Calculated properties

We ran r2SCAN on zirconium platinum silicide (ZrPtSi) (F-43m) (on the lattice of TiPtSi) and found that its VRH shear modulus G is 85.33 GPa, its modulus of elasticity (Hill average) is 231.7 GPa, its elastic stiffness c11 is 364.8 GPa, its elastic stiffness c12 is 224.6 GPa and its elastic stiffness c44 is 97.33 GPa.
We ran HSE06@PBE on Ga2O3 (Ia-3) and found that its calculated lowest direct band-gap energy E_dir is 3.881 eV. Experiment gives Ga2O3 (β, C2/m) a smallest direct gap of 4.9 eV (ARPES).
When ordered In0.25Ga0.75As (R3m) is calculated with MACE-MPA-0 (machine-learned potential), the atomic volume is 25.2 Å^3/atom.
When TiV (Pm-3m) is calculated with MS2 (remark: doubtful), the atomic volume is 15.1 Å^3/atom.
When HfPtS4 (P2/m) (-0.8% biaxial strain in the (001) plane) is calculated with PBEsol, the hole effective mass mh* harmonically averaged over directions is 0.567 m₀.
When rock-salt NbC (Fm-3m) is calculated with AM05, the elastic stiffness c44 is 166.9 GPa, the Poisson's ratio (Voigt–Reuss–Hill average) is 0.234, the longitudinal wave speed cL in a polycrystal is 8.758 km/s, the transverse acoustic velocity vT in polycrystalline form is 5.158 km/s and the θD^el is 762.4 K. In the lab, it shows a C44 of 150 GPa (rock salt, single crystal), a Poisson's ratio of 0.22 (experiment of Brown et al. 1966) and a Debye temperature of 637 K (NaCl type, 298 K, diffraction, X-ray Debye-Waller factors).
When hafnium tin oxide (HfSnO4) (R-3m) is calculated with HSE06, the calculated energy gap is 3.42 eV.
When α-NaS (P-62m) (+1.6% biaxial strain in the (0001) plane) is calculated with PBE, the calculated lowest direct band-gap energy E_dir is 1.771 eV.
We ran MACE-MPA-0+D3(BJ) (machine-learned potential) on ilmenite-type MnNiO3 (R-3) (-2.4% biaxial strain in the (11-20) plane) and found that its atomic volume is 9.6 Å^3/atom.
We ran WC on In3PSb2 (I-4m2) and found that its atomic volume is 31.4 Å^3/atom.
When beta-N4Si3 (started as P63/m) is calculated with LDA, the calculated lowest direct band-gap energy E_dir is 4.311 eV. When N4Si3 (cubic spinel, Fd-3m) is measured, the band gap is 4.8 eV (powder, soft X-ray absorption and emission spectroscopy).
We ran rev-vdW-DF2 on strontium titanium tin oxide (Sr2TiSnO6) (P4/m) (-2.25% biaxial strain in the (110) plane) and found that its hole effective mass mh* harmonically averaged over directions is 1.132 m₀.
We ran PBEsol on orthorhombic tridymite (O2Si) (C222_1) (+2% biaxial strain in the (001) plane) and found that its calculated lowest direct band-gap energy E_dir is 5.544 eV. Measurements on unstrained O2Si (P42/mnm) find an optical gap of 8.75 eV (single crystal, 290 K, optical absorption threshold).
When BiSbCl3I3 (P3) is calculated with PBE+D3(BJ), the E_f is -0.86 eV atom⁻¹.
We ran PET-MAD-S 1.6 (machine-learned potential) on zirconium sulfide (ZrS2) (Pca2_1) and found that its E_f is -1.72 eV atom⁻¹. In experiments on ZrS2 (P-3m1), the formation enthalpy is -138 kcal/mol (298 K).
We ran r2SCAN on B32 GaLi and found that its atomic volume is 14.9 Å^3/atom. In experiments on it, the volume is 14.54 Å³/atom (diffraction).
We ran PBEsol on GeHgO3 (R32) (-3% biaxial strain in the (0001) plane) (remark: doubtful) and found that its DOS near EF (about ±0.2 eV) is 0.035 states/eV per atom.
When Ag2GeO3 (Cmc21) (on the lattice of Na2GeO3) is calculated with PBE+D3(BJ) (remark: doubtful), the DOS near EF (about ±0.4 eV) is 0.066 states/eV per atom.
When Hg4S2SeTe (P1) (P1 order with 50% unlike pairs) is calculated with PBEsol, the E_f is -0.15 eV atom⁻¹.
When lanthanum scandium aluminum oxide (LaScAl2O6) (P-3m1) (+1% biaxial strain in the (10-10) plane) is calculated with r2SCAN, the atomic volume is 11.9 Å^3/atom.
We ran GW (G₀W₀@PBE) on ordered Ga0.75Al0.25As (Amm2) (at 8 GPa) and found that its calculated energy gap is 1.67 eV. In experiments on Ga0.75Al0.25As (alloy, F-43m), the band gap is 1.81 eV (film, 300 K, direct, reflectivity).
When L10 GaTi (+1.2% biaxial strain in the (001) plane) is calculated with PBEsol, the lowest optical phonon frequency at Γ (imaginary shown as negative) is 201.6 1/cm.
When manganese silver zinc nitride (Mn6AgZnN2) (P4/mmm) is calculated with MACE-MPA-0 (machine-learned potential), the bulk elastic modulus is 124 GPa.
We ran PBE+D3(BJ) on CaCl2O2Ti (Pmm2) (remark: doubtful) and found that its hole effective mass mh* harmonically averaged over directions is 1.825 m₀.